According to PBEsol, Ca2Nb2Ni11Pd (space group I4/mmm) has a volume of 12.9 Å³/atom.

At the PET-OMat-S (machine-learned potential) level, Lu3Ru2Zn4 (space group C2/m) shows a volume of 18.7 Å³/atom.

At the EAM (force field) level, TaPt6Pb (space group Amm2) (biaxial ε∥ = +1%, (100) plane) (remark: doubtful: it relaxed to a cell whose proportions differ from the given one's by over 8%) shows a volume of 17.9 Å³/atom.

At the PET-OMat-S (machine-learned potential) level, V6Ni3Pt (space group Amm2) (under 4 GPa) shows a volume of 12.5 Å³/atom.

According to PBEsol, Co5Al (space group Amm2) (FM ordering) has a volume of 10.8 Å³/atom.

At the PBEsol level, Cu2SrSnSe4 (space group I-42m) shows a volume of 24.1 Å³/atom.

In experiments on MgGeO3 (C2/c) at ambient pressure, the volume is 10.88 Å³/atom (293 K, diffraction). According to HSE06+D3, MgGeO3 (space group P2_1/m) (under 1 GPa) has a volume of 11.9 Å³/atom.

According to HSE06, CrNb4 (space group C2/m) has a volume of 16.6 Å³/atom.

According to HSE06, HfSn2SiO8 (space group Pmmm) has a volume of 11.1 Å³/atom.

At the SevenNet-0 (machine-learned potential) level, HfTa4Fe (space group C2/m) (remark: doubtful: it relaxed to a cell whose proportions differ from the given one's by over 8%) shows a volume of 17.8 Å³/atom.

According to PBEsol+D3(BJ), KAlSe2 (space group I4/mcm) (biaxial ε∥ = +1.2%, (001) plane) has a volume of 24.1 Å³/atom.

According to r²SCAN+rVV10, PdTeBr (space group C2/m) has a volume of 26.3 Å³/atom.